First-principles data

We ran GW (G0W0 from PBE) on sodium bismuth disulfide (R-3m, no. 166) (P = 1.5 GPa) and found that its calculated electronic band gap is 2.15 eV. As measured, NaBiS2 (alloy, Fm-3m) has a band gap of 1.4 eV (nanostructure, optical absorption).
We ran DFT (PBE) on ScLuO3 (R-3c, no. 167) and found that its conduction-band effective mass is 0.64 m_0.
When Sr2HfGeO6 (Fm-3m, no. 225) is calculated with DFT (PBE), the a-axis length is 7.988 angstrom, the calculated density is 6.807 g/cc and the nearest-neighbor distance averaged over all atoms is 2.117 angstrom.
When NiRuAl5 (R3m) is calculated with DFT (PBEsol), the electronic DOS in a window of about ±0.2 eV centered on the Fermi energy is 0.464 states/eV per atom.
When Zr5Se6Te4 (P3m1, no. 156) is calculated with rev-vdW-DF2, the calculated density is 5.906 g/cc, the nearest-neighbor distance averaged over all atoms is 2.765 angstrom, the a-axis length is 3.822 angstrom, the length of lattice vector c is 32.01 angstrom and the ⟨dNN⟩ (Zr site, 6-fold coordination) is 2.781 angstrom.
When Sr2TiSnO6 (I4/m) is calculated with PBE0, the calculated electronic band gap is 5.45 eV.
We ran WC on wurtzite GaP (P63mc) and found that its calculated electronic band gap is 1.26 eV. In experiments on GaP (P63mc), the band gap is 2.19 eV (nanostructure, film, 10 K, photoluminescence excitation).
When Mg2HgSeTe2 (I-4m2) is calculated with PBEsol+D3 (remark: without LO-TO splitting), the ω_max(Γ) is 284 1/cm.
When Ba2SbTaO6 (Fm-3m, no. 225) (P = 10 GPa) is calculated with DFT (LDA), the a-axis length is 8.245 angstrom, the calculated density is 7.980 g/cc, the nearest-neighbor distance averaged over all atoms is 2.161 angstrom, the minimum first-shell coordination distance d_min of Ta is 1.942 angstrom, the longest center-to-vertex distance in the Ta coordination polyhedron is 1.942 angstrom and the relative volume change is -5.570 %.
When Ga3PAs2 (Cc) (+0.75% biaxial strain in the (010) plane) is calculated with GLLB-SC, the harmonic average of the effective mass of holes over crystal directions is 0.181 m_0.
When CrReCo2P2 (Pmn21) is calculated with PET-OMat-S (machine-learned potential), the bulk modulus B0 is 235 GPa.
When Li4Cd2CS2 (P4/mmm, no. 123) (P = 1.5 GPa) is calculated with DFT (PBE) (remark: doubtful), the electronic DOS in a window of about ±0.2 eV centered on the Fermi energy is 0.216 states/eV per atom.